Calculated properties

Compound & Symmetry & Case & Method & Remark & Result & expt. \\
\hline
S2 Sb2 Sn1 Te2 & R3m, #160 & -2.4% biaxial strain in the (0001) plane & rev-vdW-DF2 & - & strain along the (0001) plane normal 2.708 % & - \\
Mo1 Ru9 & P$\bar{6}$m2, #187 & -1.5% biaxial strain in the (0001) plane & PBE & - & density of states N(E) averaged over approximately E$_{F}$ ± 0.2 eV 0.851 states/eV per atom & - \\
Cu1 Li1 S1 & F$\bar{4}$3m, #216 & at 12 GPa & r2SCAN+D3(BJ) & - & lowest q = 0 optical phonon frequency ν$_{opt}$ (minus sign if imaginary) 235.0 cm⁻¹; mean clamped-ion dielectric constant 6.604 & - \\
Ge2 Nb1 O8 Y1 & I$\bar{4}$, #82 & - & PBE & without LO-TO splitting & highest optical phonon frequency at Γ 715 cm⁻¹ & - \\
Bi1 F1 In1 N1 & P3m1, #156 & on the lattice of AuBiNF & PBEsol+D3(BJ) & - & density of states N(E) averaged over approximately E$_{F}$ ± 0.2 eV 0.184 states/eV per atom; average electron speed at the Fermi level 9.985 10⁵ m/s & - \\
Hf1 Mn2 & P6$_{3}$/mmc, #194 & - & MACE-MPA-0 (machine-learned potential) & - & ΔE$_{f}$ -0.3 eV/atom & formation enthalpy -61 kJ/mol (give or take 0.021, by direct synthesis calorimetry) \\
Bi1 Se6 Sr2 Ti1 & P4/mmm, #123 & - & SevenNet-l3i5 (machine-learned potential) & - & ΔE$_{f}$ -0.9 eV/atom & - \\
Sr4AlNbO8 & C2/m & - & PBE & - & m$_{h}$* (harmonic average over directions) 3.053 m0; arithmetic mean of the Voigt and Reuss shear moduli 71.40 GPa; polycrystalline Young's modulus (Hill) 178.9 GPa & - \\
Ge4 O1 S3 & Pm, #6 & -0.8% uniaxial strain along [010] & rev-vdW-DF2 & - & average volume per atom 20 A^3/atom & - \\
zinc-blende InAs & F-43m & -3% biaxial strain in the (001) plane & PBE+D3(BJ) & - & average volume per atom 28 A^3/atom & unstrained InAs (F-43m): volume 27.79 Å³/atom (diffraction) \\
gold (Au) & - & - & PBE & - & density of states N(E) averaged over approximately E$_{F}$ ± 0.2 eV 0.294 states/eV per atom; average electron speed at the Fermi level 13.14 10⁵ m/s; arithmetic mean of the Voigt and Reuss shear moduli 18.70 GPa; polycrystalline Young's modulus (Hill) 53.75 GPa; C$_{11}$ 157.5 GPa; C$_{12}$ 135.7 GPa & shear modulus 27.9 GPa (fcc), Young's modulus 78 GPa (fcc), C11 196 GPa (single crystal), C12 157 GPa (fcc) \\
SnS2 & Fd-3m & +1% uniaxial strain along [110] & revTPSS & - & strain energy E$_{s}$ 0.483 meV atom⁻¹; longitudinal stress in uniaxial tension (+) or compression (−) 0.668 GPa & - \\
Al1 B5 P6 & Cm, #8 & -0.8% uniaxial strain along [100] & GFN1-xTB (tight binding) & - & average volume per atom 13 A^3/atom & - \\
Fe4PtPdNi2 & Pmm2 & -4.5% biaxial strain in the (100) plane & EAM (force field) & - & average volume per atom 12 A^3/atom & - \\
silicon(IV) oxide (SiO$_{2}$) & P6$_{2}$22, #180 & - & PET-OMAD-S (machine-learned potential) & - & total energy with respect to the C2/c structure 7.37 meV atom⁻¹ & - \\
MgZnO2 & Cm & Cm order with 56% unlike pairs & WC & - & average volume per atom 12 A^3/atom & - \\
CaAl2CGe & P3m1 & - & PBE & - & ΔE$_{f}$ -0.1 eV/atom & - \\
Bi1 O6 Sc2 Ti1 & R32, #155 & - & PBE & doubtful & density of states N(E) averaged over approximately E$_{F}$ ± 0.2 eV 0.272 states/eV per atom; spin polarization around the Fermi energy 28.51 % & - \\
gallium mononitride (GaN) & - & - & PBE & - & low-frequency dielectric constant 11 & static permittivity 9 (hexagonal, 298 K) \\
Co3 Ir1 & P4/mmm, #123 & - & vdW-DF-cx & - & calculated bandgap 0.0 eV & - \\
O4 Ru1 Ti1 & Cmmm, #65 & on the lattice of ZrTiO4 & PBEsol & - & net magnetic moment μ 0.1 μB per atom & - \\
elemental selenium (Se) & P3$_{1}$21, #152 & - & PBE+D3(BJ) & - & electron effective mass m* 0.10 m0 & - \\
Co1 Ni2 Pd1 & Pmm2, #25 & +2.4% biaxial strain in the (010) plane & PBE & - & calculated bandgap 0.0 eV & - \\
titanium orthosilicate (TiSiO$_{4}$) & P6$_{3}$mc, #186 & - & LDA+U & doubtful & m$_{h}$* (harmonic average over directions) 1.820 m0 & - \\
HfZr2Ti2N5 & R-3m & -2.4% biaxial strain in the (0001) plane & SevenNet-l3i5 (machine-learned potential) & - & strain energy E$_{s}$ 16.13 meV atom⁻¹; average of the two in-plane principal stresses (tension taken as positive) -9.878 GPa & - \\
plumbous oxide (PbO) & - & sheet & PBEsol & - & calculated bandgap 2.5 eV & - \\
In1 N8 Sc1 Y6 & R$\bar{3}$m, #166 & -2% biaxial strain in the (10-10) plane & PBEsol & - & strain along the (10$\bar{1}$0) plane normal 1.165 % & - \\
Au1 Cu1 Sn2 & P$\bar{3}$m1, #164 & - & LDA & - & density of states N(E) averaged over approximately E$_{F}$ ± 0.2 eV 0.312 states/eV per atom; average electron speed at the Fermi level 11.51 10⁵ m/s & - \\
Sc2 Se2 Te1 & R3m, #160 & - & LDA & doubtful: the gap is so narrow that the bands may be crossed or inverted & calculated E$_{g}$ (direct) 0.918 eV & - \\
Na3Li2F5 & R-3m & - & PBE & - & electron effective mass m* 0.67 m0 & - \\
Fe4Pt3Pd & Cmmm & -0.5% biaxial strain in the (010) plane & PET-OMat-S (machine-learned potential) & - & average volume per atom 14 A^3/atom & - \\
La2 Lu1 O6 Sc1 & Pm, #6 & on the lattice of La2YLuO6 & PBE & - & calculated E$_{g}$ (direct) 3.742 eV & - \\